DFT results

HSE06 hybrid DFT gives the magnesium gallium lead nitride MgGa₂PbN₄ (I4̄2m, #121) a calculated smallest direct gap of 1.591 eV. DFT-LDA gives LuSc3N4 (P-43m) a calculated smallest direct gap of 2.244 eV. r²SCANh gives GeSiO₄ (Cmmm, #65) (-2% biaxial strain in the (001) plane) a calculated smallest direct gap of 5.314 eV. B3LYP predicts that Li2SOH2 (Pmn21) has a calculated smallest direct gap of 4.950 eV. DFT (PBEsol) predicts that B₄P₂AsSb (Pmm2, #25) (at 10 GPa) has a calculated smallest direct gap of 0.690 eV. HSE06 hybrid DFT gives Cd2SSe (I-42d) a calculated smallest direct gap of 1.740 eV. HSE06 hybrid DFT predicts that the titanium platinum aluminum antimonide Ti₂Pt₂AlSb (I4̄2d, #122) has a calculated smallest direct gap of 1.471 eV. LC-ωPBE predicts that Sb₂ZrO₅ (Cmc2₁, #36) has a calculated smallest direct gap of 8.738 eV. evGW0@PBEsol gives BeO (beryllia) (I4/m, #87) a calculated smallest direct gap of 9.471 eV. In the lab, BeO (wurtzite, P63mc) shows a band gap of 10.6 eV. GW (G0W0@r²SCAN) gives InAl5N4As2 (R3) (+1.6% biaxial strain in the (0001) plane) a calculated smallest direct gap of 2.594 eV. MS2 gives VCu₃Se₃Te (R3m, #160) (on the lattice of Cu3VS3Te) a calculated smallest direct gap of 1.243 eV. r2SCAN meta-GGA gives W2SO5 (P4mm) (+1% biaxial strain in the (110) plane) a calculated smallest direct gap of 0.957 eV. HSE06 hybrid DFT gives the scandium gallium nitride Sc₂Ga₃N₅ (Imm2, #44) (on the lattice of Sc2Al3N5) a calculated smallest direct gap of 3.712 eV. mBJ gives the copper cadmium gallium sulfide CuCdGaS₃ (Cm, #8) a calculated smallest direct gap of 0.905 eV. HSE06 hybrid DFT gives the sodium magnesium tin selenide Na₂MgSnSe₄ (I4̄, #82) (at 1 GPa) a calculated smallest direct gap of 2.744 eV. HSE06 hybrid DFT gives Ag2AlAsS4 (P1) (+0.8% biaxial strain in the (001) plane) a calculated smallest direct gap of 2.145 eV. HSEsol gives the copper aluminum gallium oxide CuAl₄GaO₈ (R3m, #160) a calculated smallest direct gap of 2.437 eV. HSE06 hybrid DFT predicts that RbAg2H2F (I4/mmm) has a calculated smallest direct gap of 2.206 eV and a directionally averaged hole effective mass (harmonic mean) of 0.280 m₀. HSE06 hybrid DFT gives the magnesium cadmium zinc selenide MgCdZn₃Se₅ (R3m, #160) (on the lattice of MgCdZn3S5) a calculated smallest direct gap of 2.606 eV. GAM predicts that Hf3GeO8 (I-42m) has a calculated smallest direct gap of 4.781 eV. TPSSh predicts that RbNaNb2O6 (Pm) (on the lattice of KNaNb2O6) has a calculated smallest direct gap of 3.279 eV. HISS+SOC predicts that the indium aluminum nitride InAl₇N₈ (P3m1, #156) (on the lattice of GaAl7N8) has a calculated smallest direct gap of 3.439 eV. r2SCAN meta-GGA predicts that Hg₃Mg₂S₄Se (R3m, #160) has a calculated smallest direct gap of 0.401 eV. r²SCAN+rVV10 predicts that PoSe₂ (C2/m, #12) has a calculated smallest direct gap of 0.777 eV.